First-principles data

EuHBr (P4/nmm) was studied in TASK, where its highest spin moment of any atom equals 6.593 μB.
Within LAK, iron(III) tantalate (C2/m) is found to have a highest spin moment of any atom of 4.184 μB. Experiment gives FeTaO4 (P42/mnm) an ordered moment of 2.96 μB (for Fe, 77 K).
FrCuCl3 (C2/c) was studied in SOGGA, where its highest spin moment of any atom equals 0.503 μB.
Within PBEsol, the intermetallic Fe<sub>6</sub>Ga<sub>2</sub>Al(100) surface (C2/m) (d<sub>slab</sub> = 3.9 Å) is found to have a highest spin moment of any atom of 2.892 μB.
ordered MgMnTe<sub>1.5</sub>Se<sub>0.5</sub> (Fmm2) was studied in WC (remark: not the ground state), where its highest spin moment of any atom equals 4.214 μB.
USiS (P4/nmm) was studied in HISS, where its highest spin moment of any atom equals 1.832 μB.
Within PBEsol+SOC, wolframite-type nickel tungstate (remark: not the ground state) is found to have a highest spin moment of any atom of 1.527 μB and a magnitude of the largest atomic orbital magnetic moment of 0.158 μB. Experiment gives NiWO4 (P2/c) an ordered moment of 2.25 μB (for Ni, by neutron diffraction, on a single crystal).
Mn substituting for Ti (6-fold site) in Ti3Fe4P4 (Immm) (1 in 9) was studied in r²SCAN (remark: doubtful), where its highest spin moment of any atom equals 3.919 μB.
Within r²SCAN, the double perovskite La<sub>2</sub>NiPtO<sub>6</sub>(010) surface (d<sub>slab</sub> = 5.7 Å) is found to have a highest spin moment of any atom of 0.795 μB.
the calcium manganese bromide Ca<sub>2</sub>MnBr<sub>6</sub> (C2/m) was studied in LDA, where its highest spin moment of any atom equals 4.321 μB.
Rhenium incorporated on the zirconium sublattice in t-zirconia (1 out of 16) was studied in r²SCAN (remark: doubtful: two programs disagree under PBEsol), where its highest spin moment of any atom equals 0.576 μB.
the silver iron tin selenide Ag<sub>2</sub>FeSnSe<sub>4</sub> (Pmn2<sub>1</sub>) was studied in TM, where its highest spin moment of any atom equals 3.230 μB.
A sheet of NpO2F2 (R-3m) (3 layers) was studied in rVV10, where its highest spin moment of any atom equals 0.785 μB.
Within HSE06, ordered Ba<sub>1.5</sub>Sr<sub>0.5</sub>VO<sub>4</sub> (Amm2) is found to have a highest spin moment of any atom of 0.970 μB.
Within HSE06, the barium osmium iron oxide BaOsFeO<sub>6</sub> (P312) (remark: doubtful) is found to have a highest spin moment of any atom of 1.243 μB.
the molybdenum vanadium telluride Mo<sub>3</sub>VTe<sub>8</sub> (Pmm2) was studied in HSE06 (remark: doubtful), where its highest spin moment of any atom equals 1.766 μB.
Within PBEsol, the PbRuTeO<sub>6</sub>(11-20) surface (P312) (d<sub>slab</sub> = 5.3 Å) (remark: doubtful) is found to have a highest spin moment of any atom of 0.000 μB.
V substituting for Ge in Ga2GeO5 (Pnnm) (1 in 4) was studied in CAM-B3LYP (remark: doubtful: differences from other cells or methods may come from unequal k-meshes, smearings or other settings), where its highest spin moment of any atom equals 0.795 μB.
Within r²SCAN, Li2FeBr4 (Cmmm) is found to have a highest spin moment of any atom of 3.626 μB.
P substituting for S (site 3 of 5) in Mg3Cd3S5Te (Cm) (1 in 15) was studied in M06-SX, where its highest spin moment of any atom equals 0.289 μB.
Within HISS, the (10-10) surface of LiOsF6 (R-3) (4.6 Å film) is found to have a highest spin moment of any atom of 1.754 μB.
Within PBEsol+U, BaOsCoO6 (P312) is found to have a highest spin moment of any atom of 2.777 μB.
A film with its surfaces parallel to the (111) planes of molybdenum dioxide (film thickness ~8 Å) was studied in PBEsol+SOC (remark: doubtful), where its highest spin moment of any atom equals 1.681 μB and its magnitude of the largest atomic orbital magnetic moment equals 0.061 μB.
the vanadium niobium oxide VNbO<sub>4</sub> (C2/c) was studied in TASK, where its highest spin moment of any atom equals 1.889 μB.